Computed values

At the r2SCAN level, FeCoGe4 (I422) shows a largest atom-resolved magnetic moment of 2.04 μB, a spontaneous magnetization of 0.35 T and an absolute DOS spin polarization at E_F of 17 %.
According to HSE06, SrTiGeO5 (P21/c) has a calculated direct band gap of 4.87 eV, a crystallographic density D_x of 4.66 g/cm³ and a formation energy ΔE_cp relative to the most competing phases of -22 meV/atom.
At the the study of doping limits (r2SCAN, against HSE06's band edges) level, tetragonal Ga3CuP2Se2 (P-4m2) shows a depth of the n-type pinning level below the bottom of the conduction band of 0.68 eV, a p-type pinning level E_pin − E_VBM of -0.02 eV and a min(n-type doping limit below CBM, p-type doping limit above VBM) of -0.02 eV.
At the r2SCAN level, the (10-1) surface of InSn4Bi (C2/m) (remark: perhaps lowered by a distortion) shows a surface energy σ of 0.23 J/m².
At the r2SCAN level, trigonal MnTlTeO6 (P312) shows an atomic volume of 13.0 Å³ per atom.
According to r2SCAN+rVV10, rhombohedral IrPrCl (R-3m) has a shear modulus G of 21 GPa and a modulus of elasticity in tension of 55 GPa.
At the r2SCAN level, TbMn2Si2 (I4/mmm) (remark: 4f moments left out) shows a largest atom-resolved magnetic moment of 3.18 μB, a spontaneous magnetization of 0.00 T, an absolute DOS spin polarization at E_F of 0.00 % and an energy by which FM order is favored over the best competing order of -36 meV per magnetic atom. As measured, it has an ordered moment of 8.9 μB (for Tb, at 4.2 K, by neutron diffraction, on a powder) and a saturation moment per atom of 1.12 μB (ThCr2Si2 type, powder, 4.2 K, at 20 kOe, Faraday method).
At the HSE06+D3 level, Li2MgGeTe4 (I-4) shows an atomic volume of 29.1 Å³ per atom.
According to r2SCAN+rVV10, RhSb (Pnma) has a net magnetic moment μ of 0.00 μB/atom.
According to r2SCANh, cubic SnZn7Y16S32 (P-43m) has an atomic volume of 24.0 Å³ per atom.
At the r2SCAN+rVV10 level, cubic GaSc3N (Pm-3m) shows a bulk modulus B_0 of 121 GPa.
According to r2SCAN, HfSiO4 (I41/amd) has an energy gain on self-trapping of an excess electron of 0.55 eV and a depth of the electron polaron state below the conduction band minimum of 1.33 eV.
According to DD-RSH-CAM, as a correction to r2SCAN, a (001)-oriented monoclinic YSr2SbO6 surface (P2_1/c) (remark: from the mean of two faces 1.2 eV apart; about 1.5 eV more on a face of like energy) has an ionisation energy (DD-RSH-CAM) of 6.88 eV and a depth of the DD-RSH-CAM conduction band minimum below the vacuum level of -0.52 eV.
According to HSE06, CrTe8Se7O32 (P1) has a calculated direct band gap of 3.36 eV.
According to r2SCAN+rVV10, Sr2VN3 (C2/c) has a bulk modulus B_0 of 88 GPa.
According to r2SCAN, a (150)-oriented orthorhombic Al2AgLa surface (Cmcm) has a WF of 3.78 eV.